Compound  Space group  System  Method  Remark  Work function [eV]  measured
NbS (niobium monosulfide)  P-6m2  (11-20) facet, film thickness 4.9 Å  optB88-vdW  -  4.24  -
hcp cobalt(0001) surface  -  film thickness 5.9 Å  DFT-PBEsol  -  5.15  work function = 5.2 eV (single crystal, (0001) face, angle-resolved photoemission)
rock-salt yttrium arsenide(001) surface  -  film thickness 11.7 Å  DFT-PBEsol  -  4.25  -
TiSnS2TeSe  -  atomically thin sheet  DFT-PBEsol  doubtful  5.59  -
CuGa2SiN4(11-20) surface  P-6m2  film thickness 6.4 Å  DFT-PBE  -  5.36  -
rock-salt scandium antimonide(001) surface  Fm-3m  film thickness 11.5 Å  DFT (LDA)  -  4.51  -
tungsten molybdenum silicide (W3MoSi8)  Immm  (010) facet, film thickness 11.8 Å  DFT (r2SCAN)  -  4.61  -
face-centered cubic titanium(001) surface  -  film thickness 4.1 Å  DFT (r2SCAN)  -  4.06  Ti (P63/mmc): work function = 4.33 eV
zirconium tantalum niobium nitride (ZrTaNb2N4)  P3m1  (11-20) facet, film thickness 7.5 Å  DFT-PBE  -  3.84  -
IrNiSi2  Pmn21  (100) surface, 7.0 Å film  RPBE  -  4.75  -
CoB  Pnma  (001) surface, 5.8 Å film  DFT-PBEsol  -  5.18  -
vacancy-ordered double perovskite Rb2WCl6(111) surface  -  film thickness 11.4 Å  r2SCAN+rVV10  -  4.08  -